Simulation summary

| formula | space group | system | expt. | functional | result |
|---|---|---|---|---|---|
| ScIrHCl | Cmcm | - | - | r²SCAN+rVV10 | energy of formation -0.94 eV per atom |
| tungsten diboride | No. 59 | - | - | PBEsol | resistivity at 300 K of a square wire 8 nm wide 24.6 μΩ cm |
| Y2AsO4(N3) | P-1 | - | - | r²SCAN+rVV10 | volume 14.5 Å³ per atom |
| LiAlH4 | I-4 | - | - | HSE06 | calculated band gap 6.39 eV |
| B2 ruthenium aluminide | - | - | formation enthalpy -124 kJ/mol (give or take 0.017, by direct synthesis calorimetry) | PBEsol | energy of formation -0.63 eV per atom |
| ThLa3O4F5 | No. 215 | - | - | HSE06 | calculated least direct gap 6.23 eV; calculated band gap with spin-orbit coupling 6.05 eV |
| TaIrAl2 | Fm-3m | - | - | r²SCAN | largest atomic moment 1.20 μB; magnetisation 0.45 T; size of the spin polarisation at Fermi level 73 %; lead of parallel spins over the best other order 124 meV per magnetic atom |
| calcium magnesium boride (CaMg7B2) | No. 156 | - | - | PBEsol | energy of formation -0.04 eV per atom |
| Na7(HPO4)2(PO4) | Pmn21 | - | - | r²SCAN | electronic permittivity by r2SCAN 2.13 |
| Al2K2As2O7 | No. 186 | - | - | the Bethe-Salpeter equation (on r²SCAN's bands) | total oscillator strength of the first bright exciton 3.95 per nm³; height of the lowest singlet exciton above the lowest triplet 1040.0 meV; best-polarised oscillator strength of the first bright exciton 5.9 per nm³; binding energy of the lowest singlet exciton by the Bethe-Salpeter equation 1.520 eV; height of the first bright exciton above the lowest singlet 0.000 meV; separation of the lowest singlet from the first that isn't dark 0.000 meV |
| mercury molybdenum selenide (HgMo3Se6) | No. 187 | - | - | r²SCAN+rVV10 | volume 21.4 Å³ per atom |
| CaSiP2 | I-42d | - | - | r²SCAN | calculated band gap 1.65 eV |
| antimony telluroiodide | No. 156 | - | - | r²SCAN+rVV10 | static permittivity 35.8 |
| tantalum ruthenium boride (TaRu3B) | No. 221 | - | - | r²SCAN | volume 13.3 Å³ per atom |
| Li2AgSn2 intermetallic | No. 141 | - | - | PBEsol | resistivity at 300 K of a square wire 8 nm wide 36.6 μΩ cm |
| KAlSn intermetallic | No. 129 | pair: Al Sn | - | PET-MAD, in a cluster expansion on structures that the potential relaxed and DFT didn't | disordering temperature by a learned potential's cluster expansion 3610 K; share of antisites at 1000 K by a learned potential's cluster expansion 0.1 %; ordering energy by a learned potential's cluster expansion 137 meV per atom |
| LuHfAu4 intermetallic | No. 123 | - | - | r²SCAN | net moment 0.00 μB per atom |
| ZrNb5Ga2 | P-4m2 | - | - | r²SCAN | energy of formation -0.22 eV per atom |
| Cs2PbB2O5 | C2 | - | - | r²SCAN | energy of formation -2.11 eV per atom |
| orthorhombic cadmium stannate | - | - | - | a calculation of effective masses (r²SCAN on HSE06's structure, without spin-orbit coupling) | distance from the holes' edge to the other spin's 0.00 eV; mean mass of the heavier carrier in r2SCAN 2.98 mₑ |
| protactinium tin antimonide (Pa5SnSb3) | No. 193 | - | - | r²SCAN+rVV10 | volume 25.5 Å³ per atom |
| CaInSn2 | P4/mmm | - | - | PBEsol | volume 25.5 Å³ per atom |
| Hf2In3CCl2 | P-3m1 | - | - | r²SCAN+rVV10 | energy of formation -1.02 eV per atom |
| V2LiO6H | No. 13 | - | - | r²SCAN+rVV10 | lowest optical vibration at Γ -985 cm⁻¹; highest vibration at Γ, with the longitudinal shift 1416 cm⁻¹ |